Calculated properties

Task: estimate the GGA-PBEsol result for SiSn (P63mc).
Answer: crystallographic density Dx 4.528 g/cc, average distance from each atom to its closest neighbor 2.592 Å, lattice constant a 4.226 Å, cell length c 6.960 Å and shortest Sn nearest-neighbor distance 2.592 Å

Task: estimate the GGA-PBE result for YLF (R-3m).
Answer: crystallographic density Dx 3.597 g/cc, average distance from each atom to its closest neighbor 2.252 Å, lattice constant a 3.914 Å, cell length c 17.94 Å and avg. NN distance at the Li site (8 neighbors) 2.414 Å
Measurements on LiYF4 (I41/a) find a density of 3.968 g/cm³.

Q: What does GGA-PBEsol give for As2Sb2Se3Te3 (C2/m)?
A: The crystallographic density Dx is 6.095 g/cc, the average distance from each atom to its closest neighbor is 2.769 Å, the lattice constant a is 19.92 Å, the unit-cell parameter b is 4.011 Å, the cell length c is 6.923 Å and the β angle of the conventional unit cell is 93.62 °.

Q: What does r2SCAN+D3(BJ) give for WHfSe2Te2 (P-6m2)?
A: The crystallographic density Dx is 8.652 g/cc, the average distance from each atom to its closest neighbor is 2.708 Å, the lattice constant a is 3.541 Å, the cell length c is 13.71 Å and the avg. NN distance at the Hf site (6 neighbors) is 2.828 Å.

Q: What does GGA-PBE give for Mg3Cu2O5 (Immm)?
A: The crystallographic density Dx is 4.804 g/cc, the average distance from each atom to its closest neighbor is 2.116 Å, the lattice constant a is 3.028 Å, the unit-cell parameter b is 4.261 Å, the cell length c is 15.00 Å and the avg. NN distance at the Cu site (6 neighbors) is 2.143 Å.

Q: What does r²SCAN give for Al6N5Sb (Cm)?
A: The crystallographic density Dx is 3.618 g/cc, the average distance from each atom to its closest neighbor is 1.926 Å, the lattice constant a is 20.45 Å, the unit-cell parameter b is 3.158 Å, the cell length c is 5.030 Å and the β angle of the conventional unit cell is 91.07 °.

Q: What does GGA-PBEsol give for YPb3 (Pm-3m)?
A: The crystallographic density Dx is 10.67 g/cc, the average distance from each atom to its closest neighbor is 3.393 Å, the lattice constant a is 4.799 Å and the avg. NN distance at the Pb site (12 neighbors) is 3.393 Å.
When YPb3 (Pm-3m) is measured, a = 4.813 Å (experimental value quoted from Havinga et al. 1970).

Q: What does GGA-PBE give for ordered AlP0.6As0.4 (R3m)?
A: The crystallographic density Dx is 2.865 g/cc, the average distance from each atom to its closest neighbor is 2.402 Å, the lattice constant a is 3.956 Å, the cell length c is 48.47 Å and the avg. NN distance at the Al site (4 neighbors) is 2.423 Å.

Task: estimate the GGA-PBEsol result for body-centered tetragonal indium.
Answer: crystallographic density Dx 7.551 g/cc and average distance from each atom to its closest neighbor 3.266 Å
Experiment gives it a density of 7.29 g/cm³ (distorted cubic close-packed, 298 K).

Task: estimate the GGA-PBEsol result for TiSi3O8 (R-3m) (R3m order with 12% unlike pairs).
Answer: crystallographic density Dx 1.934 g/cc, average distance from each atom to its closest neighbor 1.649 Å, lattice constant a 5.328 Å and cell length c 54.49 Å

Task: estimate the GGA-PBE result for Sr2TiZrO6 (P4/mmm).
Answer: crystallographic density Dx 5.077 g/cc, average distance from each atom to its closest neighbor 2.154 Å, lattice constant a 4.075 Å, cell length c 8.081 Å and avg. NN distance at the Zr site (6 neighbors) 2.064 Å

Task: estimate the GGA-PBEsol result for Ba2HfNbO6 (P4/mmm).
Answer: crystallographic density Dx 7.628 g/cc, average distance from each atom to its closest neighbor 2.221 Å, lattice constant a 4.114 Å, cell length c 8.256 Å and avg. NN distance at the Nb site (6 neighbors) 2.051 Å